Computed values

crystal & symmetry & system & method & remark & result & expt. \\
\hline
ordered Al$_{1.5}$Ga$_{0.5}$O$_3$ & #146 & - & WC & - & theoretical E$_{gap}$ 4.70 eV & Al1.5Ga0.5O3 (alloy, R-3c): band gap 7.88 eV (film, XPS energy-loss onset) \\
Cu5NiSn2 & Amm2 & at 5 GPa & PBEsol & - & cell length a 4.218 Å; cell length b 5.324 Å; c 9.354 Å; density 9.705 g/cc; average distance from each atom to its closest neighbor 2.551 Å; shortest Cu–neighbor distance in the first coordination shell 2.506 Å & - \\
Zr$_3$Nb$_2$C$_5$ & #139 & pressurized to 5 GPa & PBEsol & - & DOS near E$_F$ (about ±0.2 eV) 0.298 states/eV per atom & - \\
MgZnGe$_2$O$_6$ & #8 & - & r2SCAN & doubtful & orientationally averaged effective hole mass (harmonic average) 4.463 mₑ & - \\
WMoTe4 & P-6m2 & at 6 GPa & r2SCAN+rVV10 & - & theoretical direct band gap 1.029 eV & - \\
NbSn$_3$S$_8$ & #166 & - & r2SCAN & without LO-TO splitting & highest Γ-point phonon frequency 342 cm-1 & - \\
ilmenite-type MnSnO3 & R-3 & -0.75% uniaxial strain along [1-100] & PBEsol & - & mean atomic volume 11.9 A^3/atom & unstrained MnSnO3 (R-3): volume 12.02 Å³/atom (diffraction) \\
Li$_4$CuCoO$_4$ & #10 & +0.5% isotropic strain within the (001) plane & RPBE & - & net magnetic moment μ 0.03 μB/atom & - \\
rhombohedral Sb & #166 & +2% isotropic strain within the (0001) plane & SevenNet-0 (machine-learned potential) & - & mean atomic volume 32.7 A^3/atom & unstrained Sb (R-3m): volume 30.20 Å³/atom (diffraction) \\
BC8 Sn & - & - & PBE & - & mean atomic volume 33.0 A^3/atom & Sn (I41/amd): volume 27.05 Å³/atom (diffraction) \\
YCI & - & ultrathin sheet, uniaxially strained by +2% along a shortest lattice vector & PBE & - & work function 4.39 eV & - \\
Hg4SeS3 & P-43m & - & PBEsol+D3(BJ) & - & mean atomic volume 25.7 A^3/atom & - \\